Compound, Space group, Case, Theory, Atomic volume [Å^3/atom], experimental value
Fe₃PdC, Pm3̄m, -, SCAN, 11.5, -
AgCdAlSe₃, Cm, -, DFT (LDA), 24.9, -
Sc₂ZrPdPt₂, C2/c, -, SevenNet-0 (machine-learned potential), 19.4, -
SrPdO₃, C2/m, under biaxial strain of -1% in the (010) plane, PET-OMAD-S (machine-learned potential), 13.2, -
Ga₂NAs, P3m1, -, hybrid DFT (HSE06), 16.7, -
MgZn4S5, R-3m, -, SevenNet-0 (machine-learned potential), 16.9, -
Nb₃V₂Zn, Cmmm, -, DFT (r2SCAN), 15.8, -
ScGa₂AlN₄, Cmmm, under biaxial strain of +1% in the (010) plane, DFT-PBEsol, 9.7, -
LaPtGe₂Al, I4mm, -, SevenNet-l3i5 (machine-learned potential), 20.5, -
AuAg₄Sn, Pm, -, DFT (r2SCAN), 18.5, -
4H-Ag, -, "ε_[112̄0] = -1.2%, uniaxial", GFN1-xTB (tight binding), 18.9, unstrained Ag (P63/mmc): volume = 18.04 Å³/atom (diffraction)
CoPd₇, Fm3̄m, -, EAM (force field), 14.3, -
SrMgSb, I4/mmm, -, PBEsol+D3, 28.1, -
Ag₂CdGeS₂Se₂, Fmm2, -, hybrid DFT (HSE06), 24.9, -
Ag₅Sn, P6̄2m, -, HSEsol, 17.7, -
CaTiB₄, P6/mmm, -, SevenNet-0 (machine-learned potential), 10.2, -
Zn₄S₂SeTe, I4̄2m, -, Stillinger-Weber (force field), 22.8, -
α-GaN, -, under biaxial strain of +2% in the (101̄0) plane, PET-MAD-S 1.6 (machine-learned potential), 11.7, unstrained GaN (P63mc): volume = 11.52 Å³/atom (diffraction)
TiRuCoGa, F4̄3m, under 4 GPa, BEEF-vdW, 13.1, -
HgTlInSnBr₄, Cm, -, DFT (r2SCAN), 33.4, -
K3La3S3Te2Se, Cm, -, MACE-MPA-0 (machine-learned potential), 33.5, -
RhZn₂Al, I4̄m2, -, PET-OMat-S (machine-learned potential), 14.1, -
KNaCdSn, F-43m, -, PET-OMat-S (machine-learned potential), 28.4, -
Al₂InGaNSb₃, Amm2, -, vdW-DF2, 30.8, -
Pt₆CdAg₃, Pm, under biaxial strain of +0.75% in the (010) plane, DFT-PBEsol, 15.8, -
Rb₂NaInI₄, P2/m, under biaxial strain of +1.5% in the (100) plane, DFT-PBEsol, 42.8, -
TeS₂, R3̄m, "ε_[112̄0] = +1.2%, uniaxial", PET-OMat-S+D3(BJ) (machine-learned potential), 24.6, -
AgSO₄, P1̄, under biaxial strain of +1.5% in the (010) plane, WC, 13.7, -
La₄Pt₂Cu₃Ag₃, Fmm2, -, PET-OMat-S (machine-learned potential), 23.1, -
CuAlSTe, I2₁2₁2₁, -, PET-MAD-S 1.6 (machine-learned potential), 22.5, -
HfSnO4, Cmmm, at 6 GPa, hybrid DFT (HSE06), 11.9, -
CsLaSeTe, R3m, -, LC-ωPBE, 38.9, -